DFT results

| Crystal | Symmetry | Case | Theory | Remark | Result | expt. |
|---|---|---|---|---|---|---|
| Ca₂Ge₀.₅Si₀.₅O₄ | Pnma, No. 62 | random alloy | r2SCAN | - | mean separation between nearest-neighbor germanium and oxygen atoms 1.77 angstrom; mean separation between nearest-neighbor silicon and oxygen atoms 1.65 angstrom | - |
| perovskite BaZrS₃ | Pnma, No. 62 | (100)-oriented surface, terminated by 2 S over Ba, from the bulk band edges | HSE06 | - | electron affinity 4.93 eV | - |
| La₂RhAu | Amm2, No. 38 | (111)-oriented surface, terminated by Au over La and, on the other side, terminated by Rh over La | r2SCAN | - | average surface formation energy 0.77 J/m²; average tensile surface stress (τ11 + τ22)/2 0.9 N/m | - |
| Ag₄CdGe₂S₇ | Cc, No. 9 | - | r2SCAN | - | atomic volume 22.7 A^3/atom | volume 22.37 Å³/atom (diffraction) |
| ScZr₂ | Cmcm, No. 63 | (110)-oriented surface, terminated by ScZr over 2 Zr | r2SCAN | - | half the trace of the surface stress tensor (tensile positive) 2.5 N/m | - |
| GaP | - | Si_Ga–O_P | r2SCAN | - | E_rel (lowest found at r = 4.52 Å, q = +2, zero at the nearest pair) 0.11 eV | - |
| HfGeO4 | I41/a | Nb on Hf's site | HSE06 | - | zero-phonon line energy E_ZPL for capture of a hole by the defect with charge 0 3.35 eV; lattice relaxation energy for hole capture by the 0 charge state 0.87 eV; ⟨ħω⟩ (h⁺ capture, initial q = 0) 73 meV; lower bound on the Huang–Rhys factor S for hole capture in charge state 0 11.9; classical hole capture barrier (q = 0) 1.75 eV; luminescence peak if a centre of charge 0 captures a hole radiatively 2.47 eV | - |
| CrSeS | P21/m | - | r2SCAN+rVV10 | - | energy cost of exfoliation per unit area (ΔE_exf) 28.2 meV/Å²; per-atom exfoliation energy 96 meV atom⁻¹; Fermi-level DOS of the isolated layer 0.49 per eV per atom; Φ_monolayer 6.08 eV; net magnetic moment of the monolayer 2.18 μB per formula unit | - |
| CaBi₂O₆ | P4₂/mnm, No. 136 | (101)-oriented surface, terminated by a half-occupied layer of O over a half-occupied layer of Ca, a half-occupied layer of O and BiO | r2SCAN | - | half the trace of the surface stress tensor (tensile positive) 0.3 N/m | - |
| Ag₂Ta₄O₁₁ | R3̄c, No. 167 | Oᵢ defect | HSE06 | - | (+2/+1) CTL above the VBM 0.44 eV; (+2/+1) CTL below the CBM 3.68 eV; (+1/0) CTL above the VBM 1.12 eV; (+1/0) CTL below the CBM 3.01 eV; (0/-2) CTL above the VBM 1.63 eV; (0/-2) CTL below the CBM 2.50 eV | - |
| HfZrO₄ | P2₁, No. 4 | Y_Hf defect | r2SCAN with HSE06 band edges | - | (0/-1) CTL above the VBM 0.82 eV; (0/-1) CTL below the CBM 4.88 eV | - |
| Ba2P7Br | P21/m | (100) surface, ending in Br over Ba and 2 P, from the bulk band edges | r2SCAN+rVV10 | - | IP 5.13 eV | - |
| La₂SnS₅ | Pbam, No. 55 | Snᵢ defect, at the allowed chemical potentials that minimize its formation energy | r2SCAN with HSE06 band edges | further charges may be stable | formation energy with the Fermi level at midgap 0.76 eV | - |
| Cu₂GaAlSe₂S₂ | C2, No. 5 | N_Se defect | HSE06 | further charges may be stable | (0/-1) CTL above the VBM 0.33 eV; (0/-1) CTL below the CBM 1.84 eV | - |
| calcite-type InBO₃ | - | (011̄2)-oriented surface, terminated by a half-occupied layer of BO over O, from the bulk band edges | HSE06 | - | electron affinity 4.49 eV | - |
| wurtzite BeSe | - | Li_Be defect | r2SCAN with HSE06 band edges | further charges may be stable | 0–0 transition energy for electron capture starting from charge state 0 3.90 eV | - |
| Mg2CdS3 | Fdd2 | Li on Mg's site, site 8a at 0 0 0.5 | r2SCAN with HSE06 band edges | - | 0–0 transition energy for electron capture starting from charge state 0 2.56 eV; Franck-Condon shift dFC for capture of an electron by a center of charge 0 0.80 eV; average phonon energy for electron capture in charge state 0 29 meV; lower-bound estimate of the Huang–Rhys parameter S for electron trapping in charge state 0 27.6; configuration-coordinate crossing-point barrier for electron capture by the 0 charge state 0.97 eV; PL peak position for radiative electron capture by the 0 charge state 1.76 eV | - |
| CaTa₂O₆ | C2/m, No. 12 | (010)-oriented surface, terminated by CaTa₂O₆ over CaTa₂O₆, from the bulk band edges | r2SCAN | - | electron affinity 2.35 eV | - |
| U4Al7Si5 | I4/mmm | (112) surface, ending in U4Al7Si5 over U4Al7Si5 | r2SCAN | - | half the trace of the surface stress tensor (tensile positive) 0.1 N/m | - |
| Na₅Pr₄Si₄O₁₆F | I4̄, No. 82 | S_F defect | r2SCAN with HSE06 band edges | further charges may be stable | 0–0 transition energy for electron capture starting from charge state 0 4.05 eV; Franck-Condon shift dFC for capture of an electron by a center of charge 0 1.42 eV; average phonon energy for electron capture in charge state 0 50 meV; lower-bound estimate of the Huang–Rhys parameter S for electron trapping in charge state 0 28.6; configuration-coordinate crossing-point barrier for electron capture by the 0 charge state 1.22 eV; PL peak position for radiative electron capture by the 0 charge state 2.63 eV | - |
| Al₁₁O₁₅N | P1, No. 1 | C_O defect, 1a site at (0.78, 0.74, 0.99) | r2SCAN with HSE06 band edges | - | unpaired electron count at charge +4 0.00; unpaired electron count at charge +2 0.00; unpaired electron count at charge +1 1; unpaired electron count at charge 0 0.00; unpaired electron count at charge -1 1; unpaired electron count at charge -2 0.00 | - |
| ZnScInSe₃ | Cmcm, No. 63 | (041)-oriented surface, terminated by a half-occupied layer of ScSe₄ over In, from the bulk band edges | r2SCAN+rVV10 | - | IP 4.87 eV | - |
| AgCu₂TaSe₄ | P4̄2m, No. 111 | Sr_Ag defect | r2SCAN+rVV10 with HSE06 band edges | - | (+1/0) CTL above the VBM 1.82 eV; (+1/0) CTL below the CBM 0.49 eV | - |
| perovskite YGaO₃ | Pnma, No. 62 | Vac_Y defect | r2SCAN with HSE06 band edges | - | (-2/-3) CTL above the VBM 2.10 eV; (-2/-3) CTL below the CBM 3.72 eV | - |
| La₂O₂Te | I4/mmm, No. 139 | Vac_Te defect | r2SCAN with HSE06 band edges | further charges may be stable | unpaired electron count at charge +2 0.00; unpaired electron count at charge +1 1; unpaired electron count at charge 0 0.00 | - |
| CoBO₃ | R3̄c, No. 167 | Coᵢ defect, in equilibrium with the competing phases the host would decompose into | r2SCAN with HSE06 band edges | further charges may be stable | formation energy in the +3 charge state with the Fermi level at the valence band maximum 1.82 eV; formation energy in the +2 charge state with the Fermi level at the valence band maximum 2.37 eV; formation energy in the +1 charge state with the Fermi level at the valence band maximum 4.15 eV; formation energy in the 0 charge state with the Fermi level at the valence band maximum 6.01 eV; formation energy in the -1 charge state with the Fermi level at the valence band maximum 9.44 eV | - |
| HfSiO₄ | I4₁/amd, No. 141 | Vac_Hf–Si_Hf | HSE06 | Si_Hf–v_Hf(-4) may not be converged | metastable (-3/-4) CTL above the VBM 1.86 eV; metastable (-3/-4) CTL below the CBM 5.38 eV | - |
| Ta₁₂NbO₃₃ | C2, No. 5 | - | r2SCAN | - | N(EF) with SOC 0.17 per eV per atom; atomisation energy per atom including spin-orbit effects 7.15 eV/atom | - |
| InGaZnO₄ | P2/m, No. 10 | Vac_Ga–Zn_Ga, ordered alloy | r2SCAN | the host may rearrange around Zn_Ga–v_Ga(-1) | (-1/-3) CTL above the VBM 0.92 eV | - |
| K₃VO₃S | P2₁/m, No. 11 | Mn_V defect | r2SCAN with HSE06 band edges | further charges may be stable | (+1/0) CTL above the VBM 0.66 eV; (+1/0) CTL below the CBM 3.68 eV; (0/-1) CTL above the VBM 3.21 eV; (0/-1) CTL below the CBM 1.13 eV | - |
| θ-CuAl₂ | - | dilute Ga solute | r2SCAN | it replaces Al | enthalpy of dissolution per solute atom at saturation 0.39 eV; volume difference relative to the pure host 0.7 Å³ per solute atom; strongest solute–vacancy binding energy among neighboring sites 0.09 eV | - |
| Nb(HPO₃)₂ | P1̄, No. 2 | - | r2SCAN+rVV10 | - | distance to the convex hull 37 meV atom⁻¹; E_coh 5.24 eV/atom; ρ_calc 3.18 g/cm^3 | - |